Within PBEsol+D3(BJ), Cs2InBiF6 (No. 225) is found to have a volume of 21.8 Å³/atom.

Within r²SCAN, HfZrSi2O8 (No. 119) (external pressure of 6 GPa) is found to have a volume of 10.6 Å³/atom.

Within PET-OMAD-S (machine-learned potential), Nb2Cr2CN (P4mm) (+3% uniaxial strain along [100]) is found to have a volume of 11.3 Å³/atom.

TiOsAs (P31m) was studied in GGA-PBEsol, where its volume equals 14.9 Å³/atom.

Within GGA-PBE, Sc3CoBC3 (No. 8) ([100] axis strained uniaxially by -0.75%) is found to have a volume of 11.5 Å³/atom.

Ga2In2AsSb3 (No. 6) was studied in GGA-PBEsol, where its volume equals 29.9 Å³/atom.

Within rigid-ion Morse (force field), Mg2ZrTiO6 (No. 123) (pressure: 5 GPa, input structure: P4/mmm) is found to have a volume of 12.2 Å³/atom.

Ba3Si6N2O12 (No. 147) ([1-100] axis strained uniaxially by -2%) was studied in r²SCAN, where its volume equals 13.7 Å³/atom.

When HfCo (Pm-3m) is measured, the volume is 15.84 Å³/atom (diffraction). B2 HfCo (No. 221) was studied in r²SCAN (remark: not the ground state), where its volume equals 15.8 Å³/atom.

Within PET-OMat-S (machine-learned potential), BaAl2HfO6 (P4/mmm) (at 1.5 GPa) is found to have a volume of 10.6 Å³/atom.

Experimentally, unstrained Cs2TiF6 (P-3m1) has a volume of 18.59 Å³/atom (295 K, diffraction). Cs2TiF6 (No. 164) (+1.5% equibiaxial strain in (0001)) was studied in WC, where its volume equals 18.3 Å³/atom.

Within GFN1-xTB (tight binding), In2Ga2As3Sb (No. 156) is found to have a volume of 26.6 Å³/atom.

KScHf2O6 (No. 38) (external pressure of 10 GPa) was studied in MACE-MPA-0 (machine-learned potential), where its volume equals 13.2 Å³/atom.

ordered Hf0.5Ti0.5O2 (No. 166) was studied in r²SCAN, where its volume equals 9.9 Å³/atom.

Experiment gives unstrained SiO2 (C2221) a volume of 15.08 Å³/atom (diffraction). orthorhombic tridymite (SiO2) (No. 20) (-1.2% equibiaxial strain in (001)) was studied in PBE+D3(BJ), where its volume equals 13.0 Å³/atom.

Si2GeN4 (No. 1) ([010] axis strained uniaxially by +1%) was studied in r²SCAN, where its volume equals 11.1 Å³/atom.

In experiments on Cu2O (Pn-3m), the volume is 12.96 Å³/atom (diffraction). Within rigid-ion Morse (force field), Cu2O (No. 224) is found to have a volume of 13.0 Å³/atom.

Within GGA-PBE, Sn2SbI (No. 123) is found to have a volume of 33.7 Å³/atom.

As measured, Ni3Sn (Fm-3m) has a volume of 13.37 Å³/atom (diffraction). D03 Ni3Sn was studied in PET-OMat-S (machine-learned potential), where its volume equals 13.0 Å³/atom.

Within GGA-PBEsol, InGaAlSb3 (No. 156) is found to have a volume of 30.8 Å³/atom.

Pd2V2GeSi3 (No. 6) was studied in GGA-PBE, where its volume equals 15.0 Å³/atom.

MnFeNi2P2 (No. 31) ([100] axis strained uniaxially by -1%) was studied in PET-OMat-S (machine-learned potential), where its volume equals 11.1 Å³/atom.

Ti2VTa2C5 (No. 166) was studied in GGA-PBEsol, where its volume equals 10.1 Å³/atom.

Within GGA-PBE, MgZnAl4O8 (F-43m) is found to have a volume of 9.7 Å³/atom.

Pt2BC2 (No. 139) was studied in RPBE, where its volume equals 10.9 Å³/atom.

Within PET-OMAD-S (machine-learned potential), ordered Sn0.5Ge0.5 (No. 53) (-0.5% equibiaxial strain in (001)) is found to have a volume of 28.2 Å³/atom.

Within GGA-PBE, Ti2SeS (P-6m2) is found to have a volume of 16.1 Å³/atom.

Cs2Ge2Cl3Br3 (No. 8) (+2.4% equibiaxial strain in (001)) was studied in LDA, where its volume equals 30.8 Å³/atom.

Within GGA-PBEsol, K2TaNbO6 (No. 6) is found to have a volume of 12.7 Å³/atom.

TiSi3C4 (P3m1) (+1.6% biaxial strain in the (0001) plane) was studied in GGA-PBEsol, where its volume equals 11.2 Å³/atom.

Zr3Si3N8 (No. 146) was studied in GGA-PBEsol, where its volume equals 11.7 Å³/atom.

Within BLYP, Mg2ZnO3 (No. 164) is found to have a volume of 11.9 Å³/atom.